DFT results

| Compound | Symmetry | System | Functional | Remark | Result | expt. |
|---|---|---|---|---|---|---|
| Ag (silver) | #225 | - | PW91 | - | density of electronic states g(E) within roughly 0.4 eV on either side of the Fermi level 0.285 states/eV per atom; modulus of rigidity (Hill average) 27.70 GPa; polycrystalline Young's modulus (Hill) 75.41 GPa; elastic constant C11 107.7 GPa; elastic constant C12 81.93 GPa; elastic constant C44 45.97 GPa | shear modulus = 28 GPa (fcc), Young's modulus = 79 GPa (polycrystal, 291 K, worked, static or longitudinal vibrations), C11 = 123 GPa, C12 = 93.4 GPa (A1, single crystal, 298 K, adiabatic), C44 = 46.1 GPa (fcc, 298 K) |
| C3 Ta2 Zr1(100) slab | #11 | 5.5-Å-thick slab | r²SCAN+D3(BJ)-ATM | - | density of electronic states g(E) within roughly 0.2 eV on either side of the Fermi level 0.475 states/eV per atom | - |
| Au1 Mg6 Pt1 | #187 | - | PET-MAD-S 1.6 (machine-learned potential) | - | modulus of rigidity (Hill average) 25.39 GPa; polycrystalline Young's modulus (Hill) 67.48 GPa; highest Gamma-point phonon wavenumber of the calculated cell 356.5 cm⁻¹ | - |
| As2 Cu4 Sr1 | #166 | S_{As}, 25% S-doped | DFT (PBE) | - | density of electronic states g(E) within roughly 0.4 eV on either side of the Fermi level 0.237 states/eV per atom | - |
| W2C (ditungsten carbide) | #60 | neutral v_{W}, 24-atom simulation cell, W-rich chemical potentials | DFT (PBEsol) | - | energy of formation 2.15 eV | - |
| Rh4 Ru3(100) slab | #12 | 4.5-Å-thick slab | DFT-LDA | - | workfunction 4.80 eV | - |
| Nb2CAs MAX phase | - | neutral v_{As}, pure-element reservoirs, 32-atom supercell | r2SCAN meta-GGA | - | energy of formation 2.48 eV | - |
| ordered Ta0.5Nb0.5C(11-20) slab | #187 | 4.5-Å-thick slab | DFT (PBE) | - | workfunction 3.97 eV | - |
| Mn3 Sn2 Ta1 V2 | #38 | - | LAK | doubtful | total magnetic moment per atom 0.79 Bohr magnetons per atom | - |
| hexagonal Laves phase HfAl2(10-10) slab | - | 9.0-Å-thick slab | r2SCAN meta-GGA | - | surface energy γ 1.85 J/m^2 | - |
| Al4 La1 | #139 | - | MS2 | - | density of electronic states g(E) within roughly 0.2 eV on either side of the Fermi level 0.477 states/eV per atom | - |
| Ta6Fe7 mu phase | - | - | optB86b-vdW | doubtful: it includes the strain energy of another functional's geometry | enthalpy of formation -0.23 eV/atom | - |
| Hf1 S10 Sn4 | #164 | - | PBE+D3(BJ) | - | length of lattice vector a 3.652 Å; unit-cell parameter c 28.99 Å | - |
| ordered AlP0.4As0.6(11-20) slab | #160 | 4.0-Å-thick slab | vdW-DF2 | doubtful: it includes the strain energy of another functional's geometry | surface energy γ 0.68 J/m^2 | - |
| zinc-blende aluminum phosphide(110) slab | - | 7.7-Å-thick slab | r²SCAN+D3(BJ) | - | calculated E_g (direct) 2.090 eV | bulk AlP (F-43m): smallest direct gap = 3.6 eV (298 K) |
| Cr1 N3 Sr3(0001) slab | #176 | 5.2-Å-thick slab | DFT (PBEsol) | - | valence band maximum below the vacuum level 2.32 eV | - |
| Ga6 Se1 Te5 | - | atomically thin sheet | PBE+D3(BJ) | doubtful | conduction band minimum below the vacuum level 3.80 eV | - |
| Bi1 Sb1 Se2 Te1 | #160 | - | PBE+D3(BJ) | - | length of lattice vector a 4.166 Å; unit-cell parameter c 28.72 Å; crystallographic density D_x 7.114 g/cm^3; mean NN distance 2.903 Å; average interlayer spacing 9.572 Å | a = 4.16, c = 29.41 Å (powder XRD of crushed crystals) |
| Li1 Mn1 O4 Rh1 | #74 | neutral Mn_{Rh}, 28-site supercell | DFT (PBEsol) | - | mean radial shift ⟨Δr⟩ of the defect's first neighbours (negative if inward) -0.100 Å; largest displacement magnitude among host-lattice atoms 0.116 Å | - |
| ordered Cs0.5Na0.5Au(110) slab | #123 | 11.1-Å-thick slab | DFT (PBE) | - | surface energy γ 0.14 J/m^2 | - |
| Ge1 Pt6 Si2 | #174 | - | PET-OMat-S (machine-learned potential) | - | θ_D^el 213.3 K | - |
| SnSe2 | - | neutral Se vacancy in a sheet, 36-atom cell | DFT (PBE) | - | geometric thickness (center to center of the outermost atoms) 3.363 Å; mean radial shift ⟨Δr⟩ of the defect's first neighbours (negative if inward) 0.329 Å; largest displacement magnitude among host-lattice atoms 0.329 Å | - |
| rutile vanadium dioxide(100) slab | #136 | 11.3-Å-thick slab | vdW-DF2 | - | total magnetic moment per atom 0.33 Bohr magnetons per atom | - |
| LaScSi2O7 | C2 | neutral O vacancy (site 2 of 4), 33-atom cell | DFT (PBE) | - | calculated widest gap in the density of states around E_F 3.713 eV; calculated electronic gap between occupied and empty levels 3.713 eV | - |